Calculated properties

NaSb (P21/c) | revTPSS | volume 29.9 Å³/atom [experiment: volume 29.80 Å³/atom (diffraction)]